DFT results

At the r²SCAN level, half-Heusler lithium zinc antimonide (temperature: 300) shows a lattice thermal conductivity in its best direction at 300 K by the Boltzmann equation in r2SCAN of 4.56 W/(m K), a lattice thermal conductivity in its worst direction at 300 K by the Boltzmann equation in r2SCAN of 4.56 W/(m K), a ratio of the best direction's lattice thermal conductivity to the worst's at 300 K by the Boltzmann equation in r2SCAN of 1.00, a mean lattice thermal conductivity with one isotope of each element at 300 K by the Boltzmann equation in r2SCAN of 4.63 W/(m K), a mean width of the phonons, as a share of their frequency, at 300 K by the Boltzmann equation in r2SCAN of 2.3 % and a free path beyond which half of the heat is carried at 300 K by the Boltzmann equation in r2SCAN of 16.1 nm.
At the r²SCAN level, L12 MgAl3 shows a formation energy of 0.01 eV/atom.
According to r2SCAN, of the electrons alone, at long wavelengths, KMgAs (P63/mmc, No. 194) has a birefringence of 0.291 and a refractive index of 2.480.
At the r²SCAN level, ScPtSi (Pnma) shows a volume of 16.6 Å³/atom.
At the DD-r2SCANH with spin-orbit coupling level, KCu2TaSe4 (Ama2, No. 40) shows an excess of the least direct gap over the band gap by DD-r2SCANH of 0.03 eV.
According to r²SCAN, tantalum dihydride (Fm-3m, No. 225) has a net magnetic moment of 0.00 μB/atom.
According to HSE, K2SeO3 (P-3, No. 147) has a computed band gap of 5.76 eV.
At the GGA-PBEsol level, MgSnF6 (Fm-3m) (remark: without LO-TO splitting) shows a highest zone-center phonon frequency of 638 cm-1.
At the r²SCAN level, KSc2F7 (Cmmm, No. 65) shows a density of 3.12 g/cm³, an energy above competing phases of -23 meV/atom and a cohesive energy of 5.57 eV/atom.
According to r²SCAN, molybdenum dihydride (Fm-3m, No. 225) has a density of 7.67 g/cm³, an energy above competing phases of 75 meV/atom, a cohesive energy of 3.36 eV/atom and a states at Fermi level of 0.38 per eV per atom.
According to GGA-PBEsol, cubic niobium-tin has a volume of 18.2 Å³/atom. As measured, it has a volume of 18.49 Å³/atom (diffraction).
According to r2SCAN+rVV10, Cs2KYI6 (Fm-3m, No. 225) has a shear modulus of 5 GPa and a Young's modulus of 14 GPa.
At the PBEsol, at 300 K with vibrations level, aluminum (Fm-3m, No. 225) shows a volume at 300 K with vibrations by PBEsol of 16.53 Å³ per atom. In experiments on it, the volume is 16.41 Å³/atom (diffraction).
According to r2SCAN+rVV10, rock-salt indium monotelluride has a volume of 29.6 Å³/atom. Experimentally, it has a volume of 29.22 Å³/atom (diffraction).
At the r²SCAN level, Na2Mg(CO3)2 (R-3m, No. 166) shows a net magnetic moment of 0.00 μB/atom.
At the HSE level, KScO2 (R-3m, No. 166) shows a computed band gap of 5.36 eV.
According to r2SCAN, of the electrons alone, at long wavelengths, Ca2SbI (R-3m, No. 166) has a birefringence of 0.164 and a refractive index of 2.473.
At the r2SCAN+D4 level, HfNCl (R-3m) shows a hole mass in the lightest direction of 0.94 mₑ, a hole mass in the heaviest direction of 1.65 mₑ, a holes' distance to the next band at their edge of 1.55 eV and a mean hole mass within the layers of 1.65 mₑ.
According to r2SCAN, of the electrons alone, at long wavelengths, Ca2BiCl (R-3m, No. 166) has a birefringence of 0.312 and a refractive index of 2.577.
At the r²SCAN level, ScPt2Si (Cmcm) shows a root-mean-square Fermi velocity of 5.92 10⁵ m/s.
At the r²SCAN level, NaCuTe (P4/nmm, No. 129) shows a density of 5.29 g/cm³, an energy above competing phases of 31 meV/atom and a cohesive energy of 3.00 eV/atom.
According to r²SCAN, YCuSe2 (P3m1, No. 156) has a formation energy of -1.42 eV/atom.
At the r2SCAN+rVV10 level, K4BeP2 (R-3m, No. 166) shows a net magnetic moment of 0.00 μB/atom.
At the GGA-PBEsol level, hafnium indium carbide MAX phase (P63/mmc, No. 194) shows a rise of the phonon-limited resistivity with temperature at 300 K of 0.38 % per K.